Computed values

Q: What does HSE give for a (010) slab of InTeS (space group P2$_{1}$/c, monoclinic) (t$_{film}$ = 10.4 Å)?
A: The electron affinity is 4.39 eV.

Task: estimate the optB88-vdW result for the point defect $\mathrm{Cd_{Pd}}$ (5-fold site) in TiPd$_{3}$La$_{2}$Ge$_{4}$ (space group C222, orthorhombic) (substitution level 1/9) (remark: doubtful: it includes the strain energy of another functional's geometry).
Answer: substitution energy E$_{sub}$ 1.31 eV

Q: What does r2SCAN+SOC give for As substituting for P in Ba5SbP2 (space group Fmmm) (1 in 8)?
A: The D(E) averaged from about 0.4 eV below to about 0.4 eV above E$_{F}$ is 0.519 states/eV per atom.

Task: estimate the r2SCAN+D3(BJ) result for In5GaSe6 (space group P3m1).
Answer: cell length a 3.976 Å and c-axis lattice parameter 25.13 Å

Q: What does HSE06+D3(BJ) give for the point defect $\mathrm{I_{Se}}$ (site 4 of 4) in Ga$_{5}$In$_{3}$Te$_{4}$Se$_{4}$ (space group Pm, monoclinic) (substitution level 1/8) (remark: doubtful: it includes the strain energy of another functional's geometry)?
A: The substitution energy E$_{sub}$ is 1.21 eV.

Task: estimate the DFT-LDA result for Sc substituting for Mo in WC-type MoN (space group P-6m2) (25% Sc).
Answer: D(E) averaged from about 0.4 eV below to about 0.4 eV above E$_{F}$ 0.296 states/eV per atom

Task: estimate the GGA-PBEsol result for In3Au2Sb5 (space group C2/m).
Answer: D(E) averaged from about 0.4 eV below to about 0.4 eV above E$_{F}$ 0.514 states/eV per atom

Q: What does HSE12 give for Ni$_{2}$TaTiSi$_{4}$ (space group Pmm2, orthorhombic)?
A: The K$_{0}$ is 171 GPa.

Q: What does GGA-PBEsol give for the point defect $\mathrm{Be_{Si}}$ in Hf$_{2}$Si (space group I4/mcm, tetragonal) (substitution level 1/8)?
A: The D(E) averaged from about 0.4 eV below to about 0.4 eV above E$_{F}$ is 0.643 states/eV per atom.

Q: What does GGA-PBEsol give for the point defect $\mathrm{Co_{Pt}}$ in Ni$_{4}$PtFe$_{3}$ (space group I4/mmm, tetragonal) (substitution level 1/4)?
A: The substitution energy E$_{sub}$ is 0.22 eV.

Q: What does WC give for a (010) slab of Al$_{2}$BAs$_{3}$ (space group Imm2, orthorhombic) (t$_{film}$ = 5.7 Å) (remark: doubtful: it includes the strain energy of another functional's geometry)?
A: The specific surface energy is 1.10 J m-2.

Q: What does B3PW91 give for In₆GaAlN₈ (space group Cm)?
A: The theoretical widest band gap in the vicinity of the Fermi level is 1.590 eV and the theoretical highest occupied to lowest unoccupied eigenvalue gap is 1.590 eV.

Q: What does PBEsol+DMFT give for a (100) slab of Pd$_{8}$SbTe$_{2}$ (space group C2/m, monoclinic) (t$_{film}$ = 14.2 Å)?
A: The highest long-lived on-site d-electron moment in the paramagnetic (PM) phase is 0.019 μ_B, the max. instantaneous d moment is 0.696 μ_B and the quasiparticle mass enhancement factor m*/m$_{b}$ is 1.041.

Q: What does DFT-LDA give for Cu$_{2}$Co$_{2}$YMg (space group Imm2, orthorhombic)?
A: The net spin moment is 0.25 μ_B/atom.

Q: What does HSE give for the (10-11) surface of La2Pd6Al (space group R-3m) (9.6 Å film)?
A: The theoretical band gap is 0.00 eV.

Task: estimate the GGA-PBEsol result for Al substituting for Ga in CuGaO2 (space group Pna21) (1 in 8).
Answer: theoretical widest band gap in the vicinity of the Fermi level 0.221 eV and theoretical highest occupied to lowest unoccupied eigenvalue gap 0.221 eV
Experiment gives CuGaO2 (Pna21) an optical gap of 1.47 eV (at an unstated temperature, by diffuse reflectance, on a powder).

Task: estimate the GGA-PBEsol result for a (110) slab of Pt$_{3}$Rh (space group P4/mmm, tetragonal) (t$_{film}$ = 7.8 Å) (remark: doubtful).
Answer: D(E) averaged from about 0.2 eV below to about 0.2 eV above E$_{F}$ 1.807 states/eV per atom

Task: estimate the rev-vdW-DF2 result for the point defect $\mathrm{N_{i}}$ (q = 0) in Sc$_{6}$SbAs$_{3}$S$_{2}$ (space group P$\bar{1}$, triclinic) (36-atom supercell, elemental reference states) (remark: doubtful: it includes the strain energy of another functional's geometry).
Answer: formation energy E$_{f}$ 0.41 eV

Q: What does sX-LDA give for a 2D sheet of ordered GeS$_{0.25}$Se$_{0.75}$ (space group P2$_{1}$/m, monoclinic) (2-layer)?
A: The theoretical band gap is 1.51 eV.
When GeS0.25Se0.75 (alloy, Pnma) is measured, the band gap is 1.27 eV (nanostructure, diffuse reflectance).

Q: What does PBEsol+DMFT give for Co$_{5}$WTi$_{6}$ (space group Immm, orthorhombic)?
A: The theoretical band gap is 0.00 eV.

Q: What does SevenNet-0 (machine-learned potential) give for Zn substituting for Hg in Cu2HgSiSeTe3 (space group Cm) (1 in 4)?
A: The substitution energy E$_{sub}$ is -0.62 eV.

Q: What does DFT-LDA give for the (010) surface of Ag3GaAl2 (space group Pmmn) (4.4 Å film)?
A: The D(E) averaged from about 0.2 eV below to about 0.2 eV above E$_{F}$ is 0.463 states/eV per atom.

Task: estimate the GW (G₀W₀@PBE) result for the point defect $\mathrm{In_{Al}}$ (q = 0) in Al$_{2}$GaInP$_{4}$ (space group Pmm2, orthorhombic) (supercell size: 64 atoms).
Answer: theoretical widest band gap in the vicinity of the Fermi level 1.899 eV and theoretical highest occupied to lowest unoccupied eigenvalue gap 1.899 eV

Q: What does r2SCAN+D3(BJ) give for GeBiTe3 (space group P-31m)?
A: The cell length a is 7.365 Å and the c-axis lattice parameter is 7.441 Å.

Q: What does r2SCAN+rVV10 give for a neutral H interstitial in CoPbO6At (space group P312) (27-atom cell)?
A: The total magnetic moment per cell is 1 μ_B and the largest local magnetic moment (spin contribution) is 0.696 μ_B.

Task: estimate the WC result for a (001) film of ScNbGe (about 7 Å thick (on the ordered crystal's own axes), with As for the outermost Sc).
Answer: D(E) averaged from about 0.2 eV below to about 0.2 eV above E$_{F}$ 0.321 states/eV per atom

Q: What does r²SCAN give for the point defect $\mathrm{V_{Ir}}$ (q = 0) in Zn$_{3}$IrSc$_{4}$ (space group P4/mmm, tetragonal) (supercell size: 32 atoms)?
A: The D(E) averaged from about 0.4 eV below to about 0.4 eV above E$_{F}$ is 0.591 states/eV per atom.

Q: What does PET-OMat-S (machine-learned potential) give for In$_{3}$Rh$_{2}$La$_{3}$ (space group P$\bar{6}$2m, hexagonal)?
A: The V/N is 26.0 A^3/atom.

Q: What does WC give for a (001) film of Sr2SbBr (about 10 Å thick ({100} on the underlying cubic axes))?
A: The theoretical E$_{g}$ (direct) is 0.989 eV.

Task: estimate the HSE result for a (100) slab of InK$_{3}$Br$_{4}$ (space group I4/mmm, tetragonal) (t$_{film}$ = 13.1 Å).
Answer: electron affinity 1.49 eV

Task: estimate the DFT-LDA result for V$_{2}$OF$_{4}$ (space group C2/c, monoclinic).
Answer: largest local magnetic moment (spin contribution) 1.855 μ_B

Task: estimate the HSEsol result for the (010) surface of TaV5C6 (space group C2/m) (13.3 Å film).
Answer: D(E) averaged from about 0.2 eV below to about 0.2 eV above E$_{F}$ 0.312 states/eV per atom